DFT results

TaRuAl in P-62m; PBEsol; density of states within about 0.2 eV of the Fermi level: 0.522 states/eV per atom; shear modulus (Hill average): 80.36 GPa; Young's modulus (Hill average): 214.5 GPa; elastic constant C11: 340.4 GPa; elastic constant C12: 190.7 GPa; elastic constant C13: 149.7 GPa
CaRhO₆I in P312; r2SCAN; lowest optical phonon at the zone centre (negative if imaginary): 182.0 cm⁻¹; mean electronic relative permittivity: 4.603; long-wavelength refractive index (mean over directions): 2.146; birefringence (extraordinary less ordinary index): -0.524
ordered Cd₀.₂₅Hg₀.₂₅Zn₀.₅Se in P3m1; PBEsol; shear modulus (Hill average): 18.85 GPa; Young's modulus (Hill average): 50.86 GPa; elastic constant C11: 79.02 GPa; elastic constant C12: 43.31 GPa; elastic constant C13: 39.17 GPa; elastic constant C33: 106.5 GPa
CsZnTlF4 in I4mm; r2SCAN (remark: without LO-TO splitting); highest zone-center phonon: 403 cm-1
rock-salt niobium carbide in Fm-3m; r2SCAN; volume: 11 Å³/atom [experimental value: volume 11.16 Å³/atom (diffraction)]
Sr₂BaAl in P4mm; vdW-DF; density of states within about 0.2 eV of the Fermi level: 0.938 states/eV per atom; mean Fermi velocity: 3.014 10⁵ m/s; shear modulus (Hill average): 8.80 GPa; Young's modulus (Hill average): 22.91 GPa; elastic constant C11: 33.23 GPa; elastic constant C12: 10.36 GPa
Sr2AuSb in Fm-3m; PBEsol; formation energy: -0.9 eV/atom
In₂Ga₂N₃As in P3m1; PBEsol; elastic constant C33: 216.5 GPa; elastic constant C44: 36.03 GPa; Poisson's ratio (Hill average): 0.324; longitudinal speed of sound in a polycrystal: 5.289 km/s; transverse speed of sound in a polycrystal: 2.701 km/s; elastic Debye temperature: 357.7 K
lead diselenide in I4/mcm, +0.75% uniaxial strain along [100]; PBEsol; lowest optical phonon at the zone centre (negative if imaginary): -47.92 cm⁻¹
Al₃N₂Sb in P3m1; PET-OMAD-S (machine-learned potential); formation energy: -0.8 eV/atom
CsKNaSb in P-3m1; HSE06; volume: 42 Å³/atom
HfVI₆ in C2/m, -0.75% biaxial strain in the (0001) plane; PBEsol+DMFT; largest lasting moment of a d shell in the paramagnet: 2.993 μB; largest instantaneous moment of a d shell: 3.133 μB
ordered Mg₀.₅Zn₀.₅Se in P3m1, -2% uniaxial strain along [0001]; PBEsol; energy relative to the unstrained cell: 2.400 meV/atom; uniaxial stress, positive in tension: -1.438 GPa
LiPd2Sn in Fm-3m; LDA (remark: without LO-TO splitting); highest zone-center phonon: 366 cm-1
Ti₃Pt₂Au in P4/mmm; PBEsol+DMFT; largest lasting moment of a d shell in the paramagnet: 0.295 μB; largest instantaneous moment of a d shell: 1.642 μB; mass enhancement of the quasiparticles: 1.227
Al3GaC2O2 in Fmm2; HISS; volume: 11 Å³/atom